- half-Heusler NiMnSb [No. 216]: vdW-DF-cx volume per atom 17 Å3/atom [observed: volume = 17.35 Å³/atom (diffraction)]
- orthorhombic Al5NP3As [No. 44]: GFN1-xTB (tight binding) volume per atom 19 Å3/atom
- orthorhombic Ti2ZrPb3O9 [No. 25]: DFT (PBEsol) volume per atom 13 Å3/atom
- Sr2TiSnO6 [Fm-3m], at 4.5 GPa: MACE-MPA-0 (machine-learned potential) volume per atom 13 Å3/atom
- YAgMnO4 [Pbcm]: PBE+U volume per atom 13 Å3/atom
- rhombohedral ordered CaSe0.5Te0.5 [No. 160]: DFT (PBEsol) volume per atom 38 Å3/atom
- rhombohedral Mn3MgLi2O8 [No. 166]: CHGNet 0.3.0 (machine-learned potential) volume per atom 10 Å3/atom
- cubic ordered Al0.75Ga0.25Sb [No. 215], -1% biaxial strain parallel to (001): DFT (PBE) volume per atom 30 Å3/atom